Calculated properties

According to DFT (r2SCAN), the (100) surface plane of GeSiO₄ (space group Cmmm, No. 65) (12.3 Å film) has a calculated band gap of 3.22 eV.
At the DFT (r2SCAN) level, Cd4ZnTe5 (space group Imm2) shows a calculated band gap of 1.13 eV. When Cd4ZnTe5 (alloy, F-43m) is measured, the band gap is 1.57 eV (300 K, optical transmission cut-on).
At the HSE06@PBE level, a two-dimensional crystal of H₂CdO₂ (space group P3̄m1, No. 164) (1 layer) shows a calculated band gap of 3.90 eV. In the lab, H2CdO2 (P-3m1) shows a band gap of 4.45 eV (nanostructure, 40 nm, optical absorption).
At the HSE06@PBE level, WSSe (space group R3m, No. 160) shows a calculated band gap of 1.24 eV. As measured, WSSe (R3m) has an optical gap of 1.77 eV (film, 1 layer, 295 K, micro-photoluminescence peak).
According to PBE0+D3(BJ), the (100) surface of Hf2N2O (space group C2/m) (17.8 Å film) has a calculated band gap of 3.79 eV.
According to HSEsol, a two-dimensional crystal of matlockite-type BiOI (1 layer) has a calculated band gap of 2.23 eV. Measurements on bulk BiOI (matlockite, P4/nmm) find a band gap of 1.74 eV (indirect).
At the PBE0@PBE level, the (100) surface plane of Ag₃PS₄ (space group Pmn2₁, No. 31) (7.5 Å film) shows a calculated band gap of 3.91 eV. In experiments on bulk Ag3PS4 (Pmn21), the band gap is 2.43 eV (powder, diffuse reflectance).
At the PBEsol+D3(BJ) level, ZnInGaTe₄ (space group C2, No. 5) shows a calculated band gap of 0.96 eV.